Simulation summary

Pd, -0.8% biaxial strain in the (110) plane by LAK -> DOS near EF (about ±0.2 eV) 2.314 states/eV per atom, mean Fermi speed 2.610 10⁵ m/s, isotropically averaged Drude plasma energy 6.586 eV, direction-averaged ρλ 5.235 10⁻¹⁶ Ω m², energy relative to the unstrained structure 0.890 meV/atom, mean in-plane stress σ∥ (positive = tensile) -1.208 GPa [experimental value: unstrained Pd (Fm-3m): plasma energy = 6.5 eV (crystalline, Drude fit)]
rhombohedral Hg2Mg3S4Se (No. 160) by optB86b-vdW (remark: doubtful: it includes the strain energy of another functional's geometry) -> ΔHf -1.0 eV atom⁻¹
orthorhombic TiRu2 (No. 65) by DFT (PBEsol) -> longitudinal sound speed in the polycrystalline material 5.914 km/s, transverse sound velocity vt of the polycrystalline aggregate 2.746 km/s, elastic Debye temperature θD 381.6 K
hexagonal SrCdOTe (No. 186), on the lattice of SrZnOTe by DFT (PBEsol) -> wavenumber of the lowest-lying optical phonon at the Brillouin zone centre (negative if imaginary) 45.46 cm^-1, mean high-frequency relative permittivity 6.481, direction-averaged n(0) 2.546
alpha-GeTe (No. 160), at 1.5 GPa by PET-MAD-S 1.6 (machine-learned potential) -> cell volume per atom 27 A^3/atom [experimental value: GeTe (Fm-3m) at ambient pressure: volume = 26.81 Å³/atom (diffraction)]
hexagonal TiNiGe (No. 189) by DFT (r2SCAN) -> DOS near EF (about ±0.2 eV) 0.590 states/eV per atom
BaLaCuS2Se (Cmcm) by DD-PBE0 -> calculated band gap 2.4 eV
27R-SiC, -3% uniaxial strain along [1-100] by non-SCC DFTB (tight binding) -> cell volume per atom 10 A^3/atom [experimental value: unstrained SiC (27-layer polytype, R3m): volume = 10.34 Å³/atom (diffraction)]
L12 TaCo3, +1.5% biaxial strain in the (001) plane, other dimensions held by PET-MAD-S 1.6 (machine-learned potential) -> energy relative to the unstrained structure 8.580 meV/atom, mean in-plane stress σ∥ (positive = tensile) 7.640 GPa
hexagonal Hf2GaN (No. 194), +1.5% uniaxial strain along [1-100] by DFT (LDA) -> calculated band gap 0.0 eV
monoclinic CrCo2Ni2 (No. 12) by mBEEF -> DOS near EF (about ±0.4 eV) 1.105 states/eV per atom, spin polarisation in the vicinity of the Fermi level -10.09 %, highest spin moment of any atom 2.584 μB
hexagonal ZnPbSSe (No. 187) by hybrid DFT (HSE06) -> calculated smallest valence-to-conduction band gap at the same k-point 0.987 eV
monoclinic Ba3SrCa2F6 (No. 12) by DFT (PBEsol) -> ΔHf -2.9 eV atom⁻¹
monoclinic KNaCu2TeSe (No. 12) by DFT (PBEsol) -> ΔHf -0.6 eV atom⁻¹
orthorhombic LaPd2SbAs (No. 63), on the lattice of LaMn2SbAs by DFT (r2SCAN) -> DOS near EF (about ±0.2 eV) 0.694 states/eV per atom
tetragonal Ba3CaH4N4 (No. 107) by hybrid DFT (HSE06) (remark: doubtful: it includes the strain energy of another functional's geometry) -> ΔE_mix vs. I4mm BaHN and I4mm CaHN 42.28 meV/atom